First-principles data

When HfZr$_3$N$_4$ (Fmmm) is calculated with PET-MAD-S 1.6 (machine-learned potential), the volume is 12.0 Å³ per atom. We ran PET-OMat-S (machine-learned potential) on Hf$_3$ZrCN (Amm2) and found that its volume is 16.1 Å³ per atom. We ran PET-MAD-S 1.6 (machine-learned potential) on ZnGeN2 (P21/c) and found that its volume is 11.9 Å³ per atom. In experiments on ZnGeN2 (Pna21), the volume is 11.40 Å³/atom (diffraction). We ran PBE on wurtzite InSb (P6$_3$mc) and found that its volume is 36.1 Å³ per atom. Experimentally, InSb (F-43m) has a volume of 33.98 Å³/atom (diffraction). We ran PET-OMAD-S (machine-learned potential) on body-centered cubic K and found that its volume is 70.6 Å³ per atom. As measured, it has a volume of 75.62 Å³/atom (diffraction). When W$_7$Ta (P-4m2) is calculated with GFN1-xTB (tight binding), the volume is 17.3 Å³ per atom. We ran PET-OMat-S (machine-learned potential) on TiZrGeSi$_3$ (C222) and found that its volume is 16.0 Å³ per atom. We ran PET-MAD-S 1.6 (machine-learned potential) on Sn$_4$Se$_7$S (R3m) and found that its volume is 26.6 Å³ per atom. We ran r2SCAN on B3 AlP and found that its volume is 20.5 Å³ per atom. When BaSrZrSnO$_6$ (I-4) is calculated with SCAN, the volume is 14.0 Å³ per atom. When Co$_3$InN (Pm-3m) is calculated with PBEsol, the volume is 10.9 Å³ per atom. We ran PBE+D3 on GeSi$_3$O$_8$ (P2/m) and found that its volume is 8.4 Å³ per atom. We ran RPBE+D3 on hexagonal Li$_3$Sb and found that its volume is 19.1 Å³ per atom. As measured, it has a volume of 19.88 Å³/atom (diffraction). We ran SevenNet-0 (machine-learned potential) on Si$_2$CGe (P3m1) (remark: doubtful: it relaxed to a cell whose proportions differ from the given one's by over 8%) and found that its volume is 14.8 Å³ per atom. When ordered In0.5Ga0.5AlSe3 (R3, rhombohedral) is calculated with MACE-MPA-0 (machine-learned potential), the volume is 22.6 Å³ per atom. When ScGaBi2O6 (R3) is calculated with PBE, the volume is 13.4 Å³ per atom. When SnGe2S3Se3 (P31m) is calculated with r²SCAN+D3(BJ)-ATM, the volume is 22.7 Å³ per atom. When zinc-blende SiGe (F-43m) is calculated with rSCAN, the volume is 21.4 Å³ per atom. We ran r2SCAN on GeSiO4 (I41/amd) and found that its volume is 9.2 Å³ per atom. When zinc-blende GaSb (F-43m) is calculated with PET-OMAD-S (machine-learned potential), the volume is 28.5 Å³ per atom. When CsLaSi$_4$ (C222$_1$) is calculated with PBEsol, the volume is 23.8 Å³ per atom. We ran SevenNet-0 (machine-learned potential) on InAlAsSb (P3m1) and found that its volume is 29.4 Å³ per atom. When CoPd$_3$ (Pm-3m) is calculated with rSCAN, the volume is 14.1 Å³ per atom. We ran PET-MAD-S 1.6 (machine-learned potential) on HfZr$_4$Ta$_2$N$_7$ (C2/m) and found that its volume is 11.6 Å³ per atom.